With PET-OMAD-S (machine-learned potential), we obtain for Ge₃Si in P3̄m1 ([0001] axis strained uniaxially by -0.8%) (remark: without LO-TO splitting) a highest-frequency Γ mode without LO–TO splitting of 389 cm^-1.

With r²SCAN+SOC, we obtain for SnSr₂GeF₈ in P4mm (cell parameters taken from Ba₂SnGeF₈) (remark: doubtful: the result may have an error that comes from the set-up or the analysis) an electron effective mass of 0.86 mₑ.

With PBE0+D4, we obtain for GaAl2N3 in Cm a theoretical bandgap of 5.2 eV. Experimentally, GaAl2N3 (alloy, P63mc) has a band gap of 4.87 eV (film, optical transmittance and reflectance).

With LDA, we obtain for Sn₂Au₃Ag₃ in Pm (cell parameters taken from Ag₃Cu₃Sn₂) an electronic density of states near the Fermi level (within about 0.2 eV) of 0.236 states/eV per atom.

With LDA, we obtain for SnInAg₆ in Pmm2 (biaxial ε_∥ = +1.5%, (100) plane) a volume of 18 Å3/atom.

With rev-vdW-DF2, we obtain for TaMoSe4 in P-6m2 (+3% uniaxial strain along [11-20], other dimensions held) a theoretical bandgap of 0.0 eV.

Calculations on a 2D sheet of GaAsSe₂Te with PBE (remark: doubtful) yield an electron affinity of 5.1 eV.

With PBE, we obtain for SnHfSi2O8 in Imm2 a theoretical minimum direct energy gap of 3.024 eV.

With PBE, we obtain for YCd4SbO4 in P4/mmm (at 7.5 GPa) a lowest zone-center optical phonon frequency (negative if imaginary) of 16.63 cm^-1.

Calculations on In₄As₃N in P4̄3m with PET-MAD-S 1.6 (machine-learned potential) (remark: doubtful: differences from other cells or methods may come from unequal k-meshes, smearings or other settings) yield a bulk modulus of 69 GPa.

With r2SCAN, we obtain for Pt2AlO4 in Fd-3m (remark: doubtful) an electronic density of states near the Fermi level (within about 0.4 eV) of 0.984 states/eV per atom.

Calculations on SnSi5 in C2/m with GFN1-xTB (tight binding) yield a volume of 23 Å3/atom.